Computed values

- Ti6CN5 in C2/m, (100) surface, 13.6 Å film: PBEsol electron work function 2.88 eV
- platinum dialuminide (PtAl2), (110) thin film, roughly 8 angstroms thick: PBEsol electron work function 4.53 eV
- rhombohedral AgCo in R-3m, no. 166, (11-20) surface plane, 9.5 Å thick: PBE electron work function 4.19 eV
- Fe3Mn2, (100) thin film, ~10 Å slab cut parallel to {211} of the cubic parent structure, with Cr occupying the outermost Mn sites: LDA (remark: doubtful) electron work function 4.54 eV
- hexagonal titanium(III) nitride (TiN) in P-6m2, no. 187, (11-20) surface plane, 5.7 Å thick: PBEsol electron work function 3.96 eV; vs experiment: TiN (Fm-3m): work function = 4.7 eV
- monoclinic W2NbSi6 in C2/m, no. 12, (100) surface plane, 11.9 Å thick: LDA electron work function 5.04 eV
- orthorhombic NbVS4 in Cmmm, no. 65, (010) surface plane, 16.6 Å thick: PBEsol electron work function 5.44 eV
- Pb3Sn in P63/mmc, (0001) surface, 5.6 Å film: PBE electron work function 3.93 eV
- orthorhombic PtZrSi2 in Pmc21, no. 26, (010) surface plane, 20.8 Å thick: PBEsol electron work function 3.09 eV
- orthorhombic MoW2NbSi8 in Cmmm, no. 65, (010) surface plane, 7.9 Å thick: r2SCAN electron work function 4.50 eV
- B2 ScMg in Pm-3m, no. 221, (110) surface plane, 15.1 Å thick: PBEsol electron work function 3.81 eV
- Hf2Te3S3, V_Hf^0 (7-fold site) in a sheet, biaxial strain ε∥ = +1%, cell size 32 atoms: PBEsol electron work function 4.75 eV
- MoAlB MAB phase in Cmcm, (001) surface, 6.2 Å film: PBEsol electron work function 4.48 eV
- monoclinic NbFeSe4 in Cm, no. 8, atomically thin sheet, 3L: PBE+D3(BJ) (remark: doubtful) electron work function 4.74 eV
- InGaSb2 in Cm, (010) surface, 11.4 Å film: PBEsol electron work function 4.33 eV
- hexagonal niobium(IV) oxide (NbO2) in P63/mmc, no. 194, atomically thin sheet, 2L: r2SCAN electron work function 7.22 eV
- orthorhombic osmium diboride in Pmmn, no. 59, (100) surface plane, 4.3 Å thick: r2SCAN electron work function 5.08 eV
- tetragonal Al4Sr in I4/mmm, no. 139, (100) surface plane, 11.0 Å thick: LDA electron work function 3.83 eV; vs experiment: Al4Sr (body-centred tetragonal, I4/mmm): work function = 3.05 eV (film, (001) face, UPS secondary electron cutoff)
- monoclinic ZrHfSe3Te in Pm, no. 6, atomically thin sheet, 1 monolayer: PBE+D3(BJ) electron work function 4.88 eV
- HfPtSi in Pnma, (110) surface, 8.3 Å film: r2SCAN electron work function 4.08 eV
- orthorhombic CoVZr2H6 in Amm2, no. 38, (010) surface plane, 7.2 Å thick: PBE electron work function 3.32 eV
- trigonal Te in P3121, (0001) surface, 10.0 Å film: revTPSS (remark: doubtful) electron work function 4.48 eV; vs experiment: Te (P3121): work function = 4.7 eV (contact potential)
- rhombohedral NiCoGeSi3 in R3m, no. 160, (11-20) surface plane, 3.9 Å thick: PBE electron work function 4.59 eV
- In2CuAu3, (110) thin film, t ≈ 8 Å, outermost In atoms replaced with Ga: r2SCAN+SOC electron work function 4.72 eV